Calculated properties

crystal  space group  case  functional  remark  result  measured
tetragonal FePtNi$_{6}$  P4/mmm, #123  -4.5% equibiaxial strain in (001)  DFT (PBEsol)  -  lattice constant a 3.391 Å; lattice constant c 7.427 Å; density 11.72 g/cm³; mean distance to the nearest neighbour 2.398 Å; shortest distance from Ni to its first shell of neighbours 2.398 Å; longest distance from Ni to its first shell of neighbours 2.573 Å  -
rhombohedral Sc$_{2}$In$_{2}$AlN$_{5}$  R3m, #160  -  DFT (PBEsol)  -  hole mass (harmonic mean over directions) 0.564 m_e  -
InGaO3  R-3c  -  DFT (PBE)  -  formation energy -1.6 eV/atom  -
rhombohedral In$_{4}$P$_{3}$As  R3m, #160  -  PET-OMAD-S (machine-learned potential)  -  formation energy -0.2 eV/atom  -
rhombohedral MgZnO$_{2}$  R$\bar{3}$m, #166  -1% strain applied along the [1$\bar{1}$00] axis  rigid-ion Morse (force field)  without LO-TO splitting  highest zone-center phonon frequency 710 cm-1  -
cobalt blue (CoAl$_{2}$O$_{4}$)  -  +3.6% equibiaxial strain in (001)  DFT (PBE)  -  largest spin moment on one atom 2.686 μB  unstrained CoAl2O4 (spinel, Fd-3m): ordered moment 2.4 μB (powder, for Co, 1.6 K, zero-field 59Co NMR with measured hyperfine coupling)
fluorite-type CoSi2  Fm-3m  -0.75% biaxial strain in the (001) plane  DFT (PBEsol)  without LO-TO splitting  highest zone-center phonon frequency 351 cm-1  -
orthorhombic In$_{2}$GaAs$_{3}$  Imm2, #44  -  DFT (PBEsol)  -  volume 26 Å³/atom  -